ThOSe (P4/nmm, tetragonal)
functional: DFT-PBEsol
volume per atom: 18.6 Å³ per atom
expt.: volume 18.88 Å³/atom (100 K, diffraction)

Lu (P63/mmc)
functional: vdW-DF2
volume per atom: 30.1 Å³ per atom
expt.: volume 29.50 Å³/atom (diffraction)

CuV2S4 (Fd-3m)
functional: RPBE
volume per atom: 17.8 Å³ per atom

ZrCl4 (P2/c, monoclinic)
functional: B3LYP
remark: it relaxed far from the starting structure
volume per atom: 74.9 Å³ per atom
expt.: volume 27.82 Å³/atom (diffraction)

BeBr2 (Ibam)
functional: PBE+D3
volume per atom: 26.4 Å³ per atom
expt.: volume 26.77 Å³/atom (diffraction)

alpha-SnSe (Pnma, orthorhombic)
functional: hybrid DFT (HSE06)
volume per atom: 27.7 Å³ per atom
expt.: SnSe (Fm-3m): volume 27.27 Å³/atom (diffraction)

ScSI (Pmmn, orthorhombic)
functional: DFT-PBEsol
volume per atom: 29.4 Å³ per atom

α-Cs3Sb2Cl9 (P321, trigonal)
functional: DFT-PBEsol
volume per atom: 32.7 Å³ per atom
expt.: volume 33.68 Å³/atom (diffraction)

BaSnS2 (P21/c, monoclinic)
functional: BLYP
remark: it relaxed far from the starting structure
volume per atom: 33.7 Å³ per atom
expt.: volume 28.57 Å³/atom (diffraction)

AlCl3 (C2/m)
functional: r2SCAN+D4
volume per atom: 22.4 Å³ per atom
expt.: volume 22.09 Å³/atom (diffraction)

calomel (HgCl)
functional: PBE+D3
volume per atom: 27.8 Å³ per atom
expt.: volume 27.35 Å³/atom (diffraction)

tetragonal LaC2
functional: r2SCAN+D3
volume per atom: 16.9 Å³ per atom
expt.: volume 16.95 Å³/atom (diffraction)

alpha-Sm (R-3m, rhombohedral)
functional: revPBE+D3
volume per atom: 32.1 Å³ per atom
expt.: volume 33.12 Å³/atom (diffraction)

celestine (SrSO4)
functional: DFT (LDA)
volume per atom: 12.1 Å³ per atom
expt.: volume 12.83 Å³/atom (diffraction)

rutile ZnF2
functional: AM05
volume per atom: 11.8 Å³ per atom
expt.: volume 11.56 Å³/atom (293 K, diffraction)

MnP-type NiSi (Pnma)
functional: r2SCAN-L
volume per atom: 12.1 Å³ per atom
expt.: volume 12.15 Å³/atom (diffraction)

melonite (NiTe2)
functional: DFT-PBE
volume per atom: 23.3 Å³ per atom
expt.: volume 22.94 Å³/atom (diffraction)

calcite-type VBO3 (R-3c, rhombohedral)
functional: DFT (r2SCAN)
volume per atom: 8.9 Å³ per atom
expt.: volume 8.64 Å³/atom (diffraction)

cubic Mg2Ge
functional: HSEsol
volume per atom: 21.2 Å³ per atom

NaLuS2 (R-3m, rhombohedral)
functional: r2SCAN+D4
volume per atom: 21.4 Å³ per atom
expt.: volume 21.49 Å³/atom (293 K, diffraction)

CsTmCdTe3 (Cmcm, orthorhombic)
functional: revPBE+D3
volume per atom: 35.5 Å³ per atom
expt.: volume 36.54 Å³/atom (293 K, diffraction)

rocksalt CrN
functional: optB88-vdW
volume per atom: 8.8 Å³ per atom
expt.: volume 8.92 Å³/atom (diffraction)

Ba2InSbSe5 (Cmc21, orthorhombic)
functional: AM05
volume per atom: 29.7 Å³ per atom
expt.: volume 29.56 Å³/atom (153 K, diffraction)

BaCuSeF (P4/nmm)
functional: BLYP
volume per atom: 22.2 Å³ per atom